1. Sn₃Zr₅Ge in P6₃/mcm: r2SCAN meta-GGA optical reflectivity R at 450 nm 46 %, optical reflectivity R at 550 nm 48 %, optical reflectivity R at 633 nm 52 %, optical reflectivity R at 650 nm 51 %
2. potassium lead hexanitronickelate(II) (K₂PbNi(NO₂)₆) in Fm3̄: r2SCAN+U mean atomic volume 13 Å³ per atom; vs measured: volume = 13.45 Å³/atom (diffraction)
3. V₃Cu₅TlO₁₃ in P1̄: r2SCAN meta-GGA magnitude of the spin contribution to the copper magnetic moment in the presence of SOC 0.64 μ_B
4. LiO₈ in R3̄m: r2SCAN+rVV10 d(log moment)/d(log volume) 0.20, bulk modulus of elasticity 22.9 GPa